Calculated properties

Compound & Symmetry & System & Method & Remark & Atomic volume [Å³ per atom] & experimental value \\
\hline
Ti4Zn3SnO12 & Im-3, #204 & - & MACE-MPA-0 (machine-learned potential) & - & 10.8 & - \\
VP2O7 & P21, #4 & -1.2% biaxial strain in the (100) plane & SevenNet-0 (machine-learned potential) & - & 13.0 & unstrained VP2O7 (P21): volume = 12.38 Å³/atom (diffraction) \\
1T-TiSSe & P3m1, #156 & - & optB88-vdW & - & 20.9 & - \\
Co2Fe3 & Fmmm, #69 & -2% biaxial strain in the (100) plane & DFT-PBEsol & - & 10.7 & - \\
RePtSe4 & P2/m, #10 & - & rev-vdW-DF2 & - & 20.7 & - \\
Sn2InAu2Ag3 & Pm, #6 & -0.8% uniaxial strain along [001] & DFT (r2SCAN) & - & 20.7 & - \\
AlCu & R-3m & - & PET-OMAD-S (machine-learned potential) & - & 13.3 & AlCu (C2/m): volume = 14.03 Å³/atom (diffraction) \\
TiSiO4 & C2, #5 & +1.5% biaxial strain in the (001) plane & rigid-ion Morse (force field) & - & 20.4 & - \\
BiSbS3 & Cm & - & PBE+D3(BJ) & - & 24.1 & - \\
HfZrSr2O6 & P4/mmm, #123 & at 4 GPa & DFT-PBEsol & - & 13.6 & - \\
Th2AsPTe2 & P-4m2 & - & DFT (r2SCAN) & - & 27.2 & - \\
AlMg & R-3m, #166 & -3% uniaxial strain along [1-100] & DFT-PBE & - & 19.4 & - \\
Cr2CuF7 & C2/c, #15 & - & PBE+U & - & 14.1 & - \\
Ag2Ni3SbO8 & R-3m & - & PET-OMat-S (machine-learned potential) & - & 12.2 & - \\
ZrTaSi2 & R-3m & - & DFT-PBE & - & 18.3 & - \\
Nb7Co6 & R-3m & - & SevenNet-0 (machine-learned potential) & - & 14.5 & - \\
Sn2SiGe3 & P3m1, #156 & - & PET-OMat-S (machine-learned potential) & - & 27.3 & - \\
MoAg & Cmmm & - & EAM (force field) & doubtful: it relaxed to a cell whose proportions differ from the given one's by over 8% & 17.3 & - \\
CaF2-type NiSi2 & - & - & rSCAN & - & 13.0 & volume = 13.17 Å³/atom (diffraction) \\
LaH3 & Fm-3m & -0.5% uniaxial strain along [110] & revPBE & - & 11.0 & - \\
Sc2YLaO6 & P4/mmm, #123 & - & SevenNet-l3i5 (machine-learned potential) & - & 13.3 & - \\
CaLa4HgSe8 & I-4 & - & DFT-PBE & - & 26.9 & - \\
AuInAsCl & P3m1 & - & PBE+D3(BJ) & - & 29.1 & - \\
Al2GaInN4 & Cm, #8 & +1.5% uniaxial strain along [001] & PET-MAD-S 1.6 (machine-learned potential) & - & 11.9 & - \\
rock-salt GeSe & Fm-3m & - & PET-OMAD-S (machine-learned potential) & - & 21.5 & GeSe (Pnma): volume = 22.57 Å³/atom (diffraction) \\
Al2CuIr & P63mc, #186 & - & SevenNet-0 (machine-learned potential) & - & 14.7 & - \\
InN & F-43m, #216 & -1% uniaxial strain along [111] & PET-OMat-S (machine-learned potential) & - & 16.0 & unstrained InN (P63mc): volume = 15.39 Å³/atom (diffraction) \\
FeRuBi2O6 & R3, #146 & -2% biaxial strain in the (0001) plane & DFT-PBEsol & - & 12.1 & - \\
Hg2O & Pn-3m, #224 & - & DFT (LDA) & - & 21.8 & - \\
ZrAl2MgO6 & R32, #155 & at 6 GPa & rigid-ion Morse (force field) & - & 9.3 & - \\
TaWHf2O8 & Cmmm, #65 & - & PET-OMat-S (machine-learned potential) & - & 12.7 & - \\
PbCsClI2 & Pmmm, #47 & - & PET-OMAD-S (machine-learned potential) & - & 42.1 & - \\